Simulation summary

tetragonal AuCsBr3 perovskite | BEEF-vdW | volume per atom 38.8 A^3/atom
ThO2 in Fm-3m | PBE | volume per atom 14.8 A^3/atom; vs measured: volume 14.57 Å³/atom (diffraction)
SrGe2 in P-3m1 | RPBE | volume per atom 27.0 A^3/atom; vs measured: volume 25.11 Å³/atom (diffraction)
TiBr4 in Pa-3 | r2SCAN-L | volume per atom 36.7 A^3/atom; vs measured: volume 35.67 Å³/atom (diffraction)
RbAg2SbS4 in P3221 | BEEF-vdW (remark: it relaxed far from the starting structure) | volume per atom 29.3 A^3/atom; vs measured: volume 26.49 Å³/atom (diffraction)
RbAuI3 in C2/m | MS2 | volume per atom 40.7 A^3/atom; vs measured: volume 40.85 Å³/atom (295 K, diffraction)
CuB2O4 in I-42d | RPBE | volume per atom 9.4 A^3/atom; vs measured: volume 8.90 Å³/atom (diffraction)
CuSCN in Pbca | HSE06+D3 | volume per atom 16.1 A^3/atom; vs measured: volume 16.53 Å³/atom (diffraction)
SnMn3 in P63/mmc | LAK | volume per atom 18.0 A^3/atom; vs measured: volume 15.77 Å³/atom (diffraction)
Ni2Si in Pnma | LDA | volume per atom 10.3 A^3/atom; vs measured: volume 10.92 Å³/atom (diffraction)
NdPO4 in P21/c | SCAN | volume per atom 12.2 A^3/atom; vs measured: volume 12.14 Å³/atom (diffraction)
pyrochlore-type Zr2La2O7 | rVV10 | volume per atom 14.7 A^3/atom; vs measured: volume 14.26 Å³/atom (diffraction)
ThOS in P4/nmm | r2SCAN | volume per atom 17.9 A^3/atom; vs measured: volume 17.62 Å³/atom (100 K, diffraction)
PbB4O7 in Pmn21 | AM05 | volume per atom 8.6 A^3/atom; vs measured: volume 8.58 Å³/atom (293 K, diffraction)
hcp Tm | PBEsol, at 300 K with vibrations, on the crystal relaxed again in that | volume per atom 28.9 A^3/atom; vs measured: volume 30.27 Å³/atom (diffraction)
Pt3Ho in Pm-3m | MS2 | volume per atom 16.5 A^3/atom; vs measured: volume 16.78 Å³/atom (diffraction)
Ba2RbP5O15 in Pc | PBE0 | volume per atom 15.4 A^3/atom; vs measured: volume 14.94 Å³/atom (173 K, diffraction)
SnCoCu2S4 in I-42m | PBE+U | volume per atom 20.1 A^3/atom; vs measured: volume 19.63 Å³/atom (diffraction)
FeBiBa2S5 in Pnma | HSEsol | volume per atom 26.0 A^3/atom; vs measured: volume 26.52 Å³/atom (293 K, diffraction)
Cr2HgS4 in Fd-3m | HSE06+D3 (remark: D3 may have made this false) | volume per atom 18.8 A^3/atom
L12 Pt3Lu | HSE06 | volume per atom 16.6 A^3/atom; vs measured: volume 16.33 Å³/atom (diffraction)
half-Heusler BiPtLu in F-43m | PBEsol | volume per atom 23.7 A^3/atom
defect chalcopyrite CdGa2S4 in I-4 | PBEsol | volume per atom 22.2 A^3/atom; vs measured: volume 22.37 Å³/atom (diffraction)
NdN in Fm-3m | PBEsol | volume per atom 16.6 A^3/atom; vs measured: volume 16.58 Å³/atom (diffraction)